* NaBiF2Br2 [P4mm], +2% biaxial strain in (001), no Poisson relaxation: GGA-PBEsol (remark: without LO-TO splitting) highest optical phonon frequency at Γ 278 1/cm
* half-Heusler yttrium platinum bismuthide, -3% (111) biaxial strain: LDA (remark: without LO-TO splitting) highest optical phonon frequency at Γ 185 1/cm
* Ag9InSn2 [P-6m2]: PET-OMat-S (machine-learned potential) (remark: without LO-TO splitting) highest optical phonon frequency at Γ 151 1/cm
* Ba3CdSb2O9 [P-3m1]: SevenNet-0 (machine-learned potential) (remark: without LO-TO splitting) highest optical phonon frequency at Γ 708 1/cm
* Ru2RhNi [Pmmm]: PET-OMat-S (machine-learned potential) (remark: without LO-TO splitting) highest optical phonon frequency at Γ 221 1/cm
* GaInAsSb [R3m], ε_[0001] = +4.5%, uniaxial: LDA (remark: without LO-TO splitting) highest optical phonon frequency at Γ 226 1/cm
* PbSi2Ge3 [Cm]: PET-OMAD-S (machine-learned potential) (remark: without LO-TO splitting) highest optical phonon frequency at Γ 375 1/cm
* CSiO4 [P-6m2]: MACE-MPA-0 (machine-learned potential) (remark: without LO-TO splitting) highest optical phonon frequency at Γ 1308 1/cm
* Ag2SO4 (silver sulfate) [Fddd], lattice fixed to that of Na2SO4: GGA-PBEsol (remark: without LO-TO splitting) highest optical phonon frequency at Γ 1038 1/cm
* GaB3P4 [P-43m]: SCAN (remark: without LO-TO splitting) highest optical phonon frequency at Γ 722 1/cm
* CaPd2As2 [I4/mmm], -4.5% (001) biaxial strain: r²SCAN (remark: without LO-TO splitting) highest optical phonon frequency at Γ 241 1/cm
* B1 lithium fluoride: PET-OMat-S (machine-learned potential) (remark: without LO-TO splitting) highest optical phonon frequency at Γ 253 1/cm; vs observed: highest zone-centre phonon = 305.2 cm⁻¹